Calculations on rock-salt CrC (biaxially strained by -2% in the (001) plane) with LDA yield an average DOS within approximately ±0.2 eV of the Fermi level of 1.008 states/eV per atom and a mean Fermi velocity ⟨v_F⟩ of 3.241 10⁵ m/s.
Calculations on tetragonal PtPdZnGa (P4mm, No. 99) with PET-OMAD-S (machine-learned potential) yield a C44 of 61.84 GPa, a Poisson's ratio (Voigt–Reuss–Hill average) of 0.367, a longitudinal sound velocity v_l (polycrystalline) of 4.223 km/s, a transverse acoustic velocity v_T in polycrystalline form of 1.933 km/s and a θ_D from elastic constants of 268.5 K.
Calculations on orthorhombic Mn3FePd2Ni6 (Pmm2, No. 25) with r²SCAN yield a net magnetic moment μ of 1.60 μB/atom.
Calculations on tetragonal BaAl2ZrO6 (I-42m, No. 121) with HSE06@PBE yield a calculated band gap E_g of 4.75 eV.
Calculations on BaFe4O7 (P63/m) with SevenNet-0 (machine-learned potential) (remark: not the ground state) yield a cell volume per atom of 14.0 Å3/atom. Experiment gives it a volume of 13.27 Å³/atom (diffraction).
Calculations on trigonal Mg2Ga2Te2Se3 (P-3m1, No. 164) with r2SCAN+rVV10 yield a cell volume per atom of 25.5 Å3/atom.
With HSE, we obtain for Si3Ge7 (I-4m2) a cell volume per atom of 21.9 Å3/atom.
Calculations on Sn5S2SeTe2 (I4mm) with r²SCAN yield a calculated minimum direct band gap of 0.456 eV.
Calculations on cubic Ti3Cu (Pm-3m, No. 221) with MACE-MPA-0 (machine-learned potential) yield a ΔH_f of 0.02 eV per atom.
With HSE06@PBE, we obtain for a sheet of AgP2BiSe6 (remark: doubtful) a CBM depth below vacuum of 3.88 eV.
Calculations on tetragonal RuPtCoAl3 (P4mm, No. 99) with GGA-PBEsol yield a cell volume per atom of 12.9 Å3/atom.
With r2SCAN+D3(BJ)-ATM+SOC, we obtain for trigonal Nb2W4C3N3 (P3m1, No. 156) an average DOS within approximately ±0.4 eV of the Fermi level of 0.248 states/eV per atom.
With r²SCAN, we obtain for tetragonal ScAgSe2 (P-421m, No. 113) a calculated minimum direct band gap of 0.811 eV.
Calculations on chalcopyrite CdSnAs2 (uniaxially strained by -1% along [100]) with r²SCAN yield an energy relative to the unstrained structure of 0.447 meV/atom and a longitudinal stress in uniaxial tension (+) or compression (−) of -0.453 GPa.
Calculations on Pt4Cd3Al (I4/mmm) with MACE-MPA-0 (machine-learned potential) yield a lowest zone-center optical phonon frequency (negative if imaginary) of 59.60 cm⁻¹.
With r2SCAN+D3(BJ), we obtain for C12H14Ru (P212121) (at 3 GPa) a unit-cell parameter a of 5.543 angstrom, a lattice constant b of 7.530 angstrom, a c-axis lattice parameter of 18.91 angstrom, a mass density of 2.183 g/cm^3, a ⟨d_NN⟩ of 1.121 angstrom and a shortest H–neighbor distance in the first coordination shell of 1.078 angstrom. As measured, C12H14Ru (P212121) has a = 5.953, b = 7.958, c = 19.791 Å (100 K, diffraction, on the paper's own axes).
Calculations on tetragonal AlRuNi2C (P4/mmm, No. 123) with HSE yield a cell volume per atom of 11.1 Å3/atom.
Calculations on trigonal VWCN (P3m1, No. 156) (in the unit cell of NbWCN) with r²SCAN yield an average DOS within approximately ±0.2 eV of the Fermi level of 0.639 states/eV per atom.
With r²SCAN, we obtain for orthorhombic PbCu3Te2Se2 (Fmm2, No. 42) a mass density of 6.561 g/cm^3, a ⟨d_NN⟩ of 2.481 angstrom, a unit-cell parameter a of 8.241 angstrom, a lattice constant b of 8.364 angstrom, a c-axis lattice parameter of 11.91 angstrom and an avg. NN distance at the Te site (3 neighbors) of 2.556 angstrom.
Calculations on tetragonal ordered CdSe0.5Te0.5 (P-4m2, No. 115) with PET-MAD-S 1.6+D3(BJ) (machine-learned potential) yield a Hill shear modulus of 13.48 GPa, a Young's modulus (Voigt–Reuss–Hill average) of 36.69 GPa, a relative energy E_rel (reference: Pmn21 structure) of 4.13 meV/atom, a Poisson's ratio (Voigt–Reuss–Hill average) of 0.361, a longitudinal sound velocity v_l (polycrystalline) of 3.293 km/s and a transverse acoustic velocity v_T in polycrystalline form of 1.538 km/s.
With SevenNet-l3i5 (machine-learned potential), we obtain for orthorhombic HfPtO4 (Cmmm, No. 65) (remark: without LO-TO splitting) a top zone-centre optical mode of 754 cm⁻¹.
Calculations on tetragonal BaMoS4 (I41/a, No. 88) (biaxially strained by +2.4% in the (001) plane) with HSE03 yield a calculated band gap E_g of 1.71 eV.
With HSE, we obtain for cubic Hf3N4 (biaxially strained by +3% in the (110) plane, cell otherwise fixed) a calculated minimum direct band gap of 1.974 eV, an energy relative to the unstrained structure of 25.91 meV/atom and an average in-plane stress (tensile positive) of 10.88 GPa. In experiments on unstrained Hf3N4 (I-43d), the band gap is 1.8 eV (at an unstated temperature, by x-ray absorption and emission).
Calculations on tetragonal Ti2Co (I4/mmm, No. 139) (uniaxially strained by +2.4% along [110]) with GGA-PBEsol (remark: doubtful) yield a net magnetic moment μ of 0.08 μB/atom.